Calculated properties

Task: estimate the DFT-PBEsol result for Zn2HgMgSe4 in P3m1.
Answer: lowest zone-centre optic mode frequency (negative when imaginary) 26.06 cm-1

Q: What does PET-OMat-S (machine-learned potential) give for VP4 in C2/c (-0.8% biaxial strain in the (100) plane) (remark: without LO-TO splitting)?
A: The top zone-centre optical mode is 470 cm-1.

Q: What does PBE0 give for Al4In2P3As3 in P3m1 (+1% biaxial strain in the (0001) plane)?
A: The calculated Eg is 2.19 eV.

Q: What does DFT-PBEsol give for Sc2CH2 in P-3m1 (+1% biaxial strain in the (0001) plane)?
A: The lowest zone-centre optic mode frequency (negative when imaginary) is 217.0 cm-1.

Task: estimate the DFT-PBEsol result for InYSe2 in R-3m (remark: doubtful: it relaxed to a cell whose proportions differ from the given one's by over 8%).
Answer: ω_max(Γ) of the simulation cell 201.5 cm-1

Q: What does DFT-r2SCAN give for C40 chromium disilicide in P6222 (-1.2% uniaxial strain along [0001])?
A: The lowest zone-centre optic mode frequency (negative when imaginary) is 210.4 cm-1, the lattice thermal conductivity at 300 K, averaged over x, y and z is 28.26 W m-1 K-1, the lattice thermal conductivity κ⊥ (normal to c) at 300 K is 23.93 W m-1 K-1, the lattice thermal conductivity κL along c at 300 K is 36.91 W m-1 K-1 and the average κL at 300 K (isotopically pure) is 30.08 W m-1 K-1.
When unstrained CrSi2 (P6222) is measured, the thermal conductivity is 6.28 W/(m K), the thermal conductivity is 10.5 W/(m K) (single crystal, in the basal plane, 300 K, less the electrons' part) and the thermal conductivity is 14.5 W/(m K) (single crystal, along c, 300 K, less the electrons' part).

Task: estimate the DFT-PBEsol result for Au2InGaSe4 in I-4.
Answer: volume 25.6 Å³ per atom

Task: estimate the DFT-HSE06 result for Ga3In2P4Sb in Cm.
Answer: calculated Eg 1.38 eV

Task: estimate the DFT-PBEsol result for SnHfSe in P4/nmm (remark: doubtful).
Answer: electronic DOS in a window of about ±0.2 eV centered on the Fermi energy 0.262 states/eV per atom

Task: estimate the DFT-PBEsol result for wurtzite silicon carbide (+4.5% shear strain between [11-20] and [1-100]).
Answer: calculated Eg^dir 3.688 eV
When unstrained SiC (cubic, F-43m) is measured, the smallest direct gap is 6.0 eV (300 K).

Task: estimate the QSGW result for Bi2Mg2Sr in I4/mmm (+2% biaxial strain in the (001) plane) (remark: doubtful: the step to a band edge, which was taken from another method's bands, may not hold here).
Answer: calculated Eg^dir 0.437 eV

Task: estimate the DFT-PBEsol result for TlHIBr in Ima2.
Answer: B0 15 GPa